Simulation summary

Calculations on In$_4$NP$_3$ (No. 160) (+3% biaxial strain in the (0001) plane) with hybrid DFT (HSE06) yield an atomic volume of 24.0 A^3/atom.

Calculations on intermetallic Ni$_3$PdAg (No. 15) with DFT (r2SCAN) yield an atomic volume of 12.9 A^3/atom.

Calculations on intermetallic La$_2$In$_3$Sn (No. 8) with hybrid DFT (HSE06) yield an atomic volume of 28.3 A^3/atom.

With DFT (PBEsol), we obtain for intermetallic TiIr$_2$In (No. 123) an atomic volume of 15.5 A^3/atom.

In experiments on NiNb2O6 (Pbcn), the volume is 11.16 Å³/atom (diffraction). With DFT (PBEsol), we obtain for NiNb2O6 (C2/m) an atomic volume of 11.8 A^3/atom.

With MACE-MPA-0 (machine-learned potential), we obtain for ordered Sn$_{0.25}$Ge$_{0.75}$ (No. 156) (-2% uniaxial strain along [11-20]) an atomic volume of 26.1 A^3/atom.

With PET-OMat-S (machine-learned potential), we obtain for AgCdAlSe$_3$ (silver cadmium aluminum selenide) (No. 8) an atomic volume of 26.9 A^3/atom.

Calculations on lanthanum yttrium oxide (LaYO$_3$) (No. 74) with DFT (PBEsol) yield an atomic volume of 15.1 A^3/atom.

Calculations on Cd4SSe2Te (R3m) with DFT-LDA yield an atomic volume of 27.3 A^3/atom.

With DFT (PBEsol), we obtain for Ca$_2$Al$_2$Se$_5$ (calcium aluminum selenide) (No. 46) an atomic volume of 24.0 A^3/atom.

Calculations on Sn3SiGe4 (P-43m) with DFT (PBEsol) yield an atomic volume of 26.6 A^3/atom.

With DFT (r2SCAN), we obtain for Au$_2$Ca$_2$PSb (No. 156) (at 4 GPa) an atomic volume of 21.8 A^3/atom.